First-principles data

[hybrid DFT (HSE06)] ordered Ga0.5Al0.5Sb [No. 160], biaxial ε∥ = +1.2%, (0001) plane: calculated smallest direct gap = 0.698 eV
[LAK] full-Heusler NbFe2Al [No. 225], biaxial ε∥ = +1%, (110) plane: calculated smallest direct gap = 0.756 eV
[hybrid DFT (HSE06)] Ga2AlP2Bi [No. 119]: calculated smallest direct gap = 0.594 eV
[r2SCAN+rVV10] Sb2SSeTe [No. 11], +3% (010) biaxial strain, out-of-plane dimension fixed: calculated smallest direct gap = 0.649 eV
[PBEsol+U] zircon-type calcium chromate, under 10 GPa: calculated smallest direct gap = 2.344 eV
[GAM] Zr2PtS2Se4 [No. 156] (remark: doubtful: the gap is so narrow that the bands may be crossed or inverted): calculated smallest direct gap = 0.673 eV
[hybrid DFT (HSE06)] Li4CuNBrCl [No. 44], biaxial ε∥ = +0.5%, (010) plane: calculated smallest direct gap = 2.460 eV
[DFT (r2SCAN)] CsKAgSb [No. 11], biaxial ε∥ = -1.2%, (001) plane: calculated smallest direct gap = 1.323 eV
[hybrid DFT (HSE06)] AlSb [F-43m], +2.4% biaxial strain in the (110) plane, other dimensions held: calculated smallest direct gap = 1.686 eV; vs measured: unstrained AlSb (F-43m): smallest direct gap 2.3 eV
[PBEsol+D3(BJ)] KHClI [No. 6], under 4 GPa: calculated smallest direct gap = 3.468 eV
[AM05] BeMgZn2S4 [No. 111], biaxial ε∥ = -1.5%, (100) plane: calculated smallest direct gap = 2.912 eV
[DFT (PBEsol)] Rb2Cu2HfS4 [No. 21], +3% strain along [001], no Poisson relaxation: calculated smallest direct gap = 2.154 eV
[revPBE0] LiYSSe [No. 160]: calculated smallest direct gap = 4.548 eV
[HLE16] WSTe [No. 160], under 1.5 GPa: calculated smallest direct gap = 1.414 eV
[GW (G0W0 from r2SCAN)] magnesium carbonate (MgCO3) [No. 150]: calculated smallest direct gap = 8.617 eV
[GLLB-SC] BeZnS2 [No. 122]: calculated smallest direct gap = 5.127 eV
[DFT (r2SCAN)] CaMgSeS [Amm2], -3.6% uniaxial strain along [010]: calculated smallest direct gap = 3.133 eV
[DFT (LDA)] Cd2ZnSSe2 [P3m1]: calculated smallest direct gap = 0.357 eV
[DFT (r2SCAN)] Ba2HFCl2 [No. 115], at the lattice parameters of Sr2HFCl2: calculated smallest direct gap = 4.005 eV
[HISS] AuCuGa2Te4 [No. 121]: calculated smallest direct gap = 0.700 eV, hole conductivity effective mass (directional harmonic mean) = 0.160 m_e
[hybrid DFT (HSE06)] CaPbSe2 [No. 166]: calculated smallest direct gap = 2.024 eV, hole conductivity effective mass (directional harmonic mean) = 0.299 m_e
[DFT (LDA)] ZnIn2Cl4 [No. 12]: calculated smallest direct gap = 2.493 eV
[TASK] AlBN2 [No. 160], under 10 GPa: calculated smallest direct gap = 5.046 eV
[TPSSh] AlBP2 [P-4m2], at 12 GPa: calculated smallest direct gap = 1.202 eV
[hybrid DFT (HSE06)] AlAsO4 [Cmmm]: calculated smallest direct gap = 3.526 eV, hole conductivity effective mass (directional harmonic mean) = 1.250 m_e
[PBE0] bromosilane (SiH3Br) [No. 36], under 2 GPa: calculated smallest direct gap = 6.678 eV
[hybrid DFT (HSE06)] ordered CuInS1.5Te0.5 [No. 5], strained +3.6% in shear between [100] and [010]: calculated smallest direct gap = 1.123 eV, ΔE vs. the undeformed cell = 3.411 meV atom⁻¹, shear component of the stress tensor = 1.283 GPa
[DD-PBE0] Na2CaGeCl6 [No. 146], biaxial ε∥ = -2.25%, (0001) plane: calculated smallest direct gap = 6.314 eV
[RS-DDH] ordered Cd0.375Hg0.25Zn0.375S [No. 156]: calculated smallest direct gap = 1.697 eV
[hybrid DFT (HSE06)] wurtzite CdO [P63mc]: calculated smallest direct gap = 1.109 eV; vs measured: CdO (Fm-3m): smallest direct gap 2.28 eV
[DFT (r2SCAN)] SnHfO3 [No. 160]: calculated smallest direct gap = 3.140 eV
[DFT (LDA)] ZnSn3O4 [No. 25]: calculated smallest direct gap = 1.652 eV